## Mg3MnN3 (space group P-3, #147)
HSE06 hybrid DFT results
calculated widest gap near the Fermi level: 1.817 eV
calculated gap between filled and empty levels: 1.817 eV
largest spin moment on one atom: 1.808 μB

## K3Nb2BiO9 (space group P-3m1)
HSE06 hybrid DFT results
calculated widest gap near the Fermi level: 2.592 eV
calculated gap between filled and empty levels: 2.592 eV

## Sr2CoGe2O7 (space group P-421m)
RS-DDH results
calculated widest gap near the Fermi level: 4.371 eV
calculated gap between filled and empty levels: 4.371 eV
largest spin moment on one atom: 2.607 μB
experiment: ordered moment 2.81 μB (for Co, 2.5 K, neutron powder diffraction)

## 2H-AgAlO2, Ge on the Ag site (Ge_Ag), 1 out of 8
HSE06 hybrid DFT results
remark: doubtful
calculated widest gap near the Fermi level: 0.653 eV
experiment: undoped AgAlO2 (Pna21): band gap 2.95 eV (powder)